Calculated properties

[DFT (PBE)] Ru3MnO8 (space group C2/m), neutral interstitial hydrogen, 24 atoms per supercell, pure elements as reference: defect formation energy = -0.3 eV
[PET-MAD-S 1.6+D3(BJ) (machine-learned potential)] Sb4SeS3I4 (space group Pm): E_form = -0.5 eV/atom
[MACE-MPA-0 (machine-learned potential)] Sn5S2Se3 (space group C2/m), Sb substituting for S, 1 in 6: substitution energy E_sub = 1.0 eV
[DFT (PBE)] rock-salt lead monoselenide: length of lattice vector a = 6.218 Å, calculated density = 7.906 g/cc, ⟨d_NN⟩ = 3.109 Å, mean bond length at the Se site for 6-fold coordination = 3.109 Å [expt.: a = 6.13 Å (powder X-ray diffraction), density 8.269 g/cm³ (clausthalite, X-ray)]
[DFT (PBE)] Nb2Cr2CN (space group P4mm), (110) slab, 4.3 Å thick (remark: doubtful: it includes the strain energy of another functional's geometry): surface energy σ = 2.0 J/m^2
[HSE06@PBE] A-type yttrium sesquioxide, (11-20) slab, 7.3 Å thick: computed band gap E_g = 4.2 eV [expt.: bulk Y2O3 (cubic, Ia-3): band gap 5.6 eV]
[PBE+D3(BJ)] W4Se5Te3 (space group P3m1): E_form = -0.3 eV/atom
[SCAN] Hf3TaC4 (space group R-3m), Cl substituting for C (next to 6 Hf), 1 in 16: average DOS within approximately ±0.4 eV of the Fermi level = 0.230 states/eV per atom
[PBE+D3(BJ)] HfSnS4 (space group C2/m), 2D slab, 2-layer slab: E_vac − E_CBM = 6.2 eV
[r2SCAN meta-GGA] HfTiSn2O8 (space group Imm2): E_form = -2.7 eV/atom
[AM05] AuBr (aurous bromide), tellurium substitutional on bromine in a sheet, 5.56% Te doping (remark: doubtful: the cells may differ in a second way, such as a distortion that only some of them made, so their differences needn't come from the stated change): ionisation energy = 5.3 eV
[PBE0@PBE] alpha-molybdic anhydride, 2D slab, 2-layer slab: E_vac − E_CBM = 6.0 eV [expt.: MoO3 (Pnma): electron affinity 6.4 eV]
[PBE+D3(BJ)] InTe (indium(II) telluride) (space group P6_3/mmc): length of lattice vector a = 4.315 Å, lattice parameter c = 17.58 Å, calculated density = 5.681 g/cc, ⟨d_NN⟩ = 2.824 Å, average spacing between neighboring layers = 8.789 Å [expt.: InTe (tetragonal, I4/mcm): density 6.29 g/cm³]
[DFT (PBEsol)] Mg2ZnO3 (space group Immm), (001) slab, 17.9 Å thick: computed lowest direct band-gap energy E_dir = 1.495 eV
[PBE+D3(BJ)] HfVSe4 (space group P2/m): average spacing between neighboring layers = 5.932 Å
[DFT (PBE)] tetragonal SrTiO3 (space group I4/mcm), neutral Sr vacancy, 30-atom cell: average outward breathing displacement of the defect's nearest neighbours = 0.045 Å, largest displacement magnitude among host-lattice atoms = 0.228 Å
[DFT (PBE)] PtPd2Hg (space group C2/m), (010) slab, 7.3 Å thick: average DOS within approximately ±0.2 eV of the Fermi level = 1.112 states/eV per atom
[r2SCAN meta-GGA] ZrTi4N5 (space group Immm), (001) surface, 15.2 Å film: average DOS within approximately ±0.2 eV of the Fermi level = 0.456 states/eV per atom
[DFT (PBEsol)] Cu4SeTe3 (space group P-6m2), arsenic substitutional on tellurium (site 1 of 2), 1-in-12 replacement: length of lattice vector a = 4.083 Å, lattice parameter c = 10.35 Å, doped-site bond distance d_avg, averaged over the 6 nearest neighbours = 2.593 Å, lattice volume change on a per-atom basis = -1.479 %
[PW91] B33 ZrNi, (001) slab, 8.1 Å thick: computed band gap E_g = 0.0 eV [expt.: bulk ZrNi (CrB type, Cmcm): band gap 0 eV (a metal, no gap)]
[PBE+D3(BJ)] MgSbSe3 (space group R-3), 2D slab, 3-layer slab: ⟨d_NN⟩ = 2.561 Å, thickness excluding van der Waals radii = 17.12 Å, average spacing between neighboring layers = 6.749 Å
[r²SCANh] Zn2SeTe (space group P3m1): computed band gap E_g = 1.5 eV [expt.: ZnSe0.5Te0.5 (alloy, F-43m): band gap 2.3 eV]
[r2SCAN meta-GGA] β-tritin tetranitride (space group P6_3/m), gallium substitutional on tin, 1-in-12 replacement (remark: doubtful): total spin magnetic moment of the cell = 0.004 μ_B, max. atomic spin moment m_s = 0.002 μ_B
[DFT (PBE)] InGaAsSb (space group R3m), (11-20) surface, 8.8 Å film: E_vac − E_CBM = 4.0 eV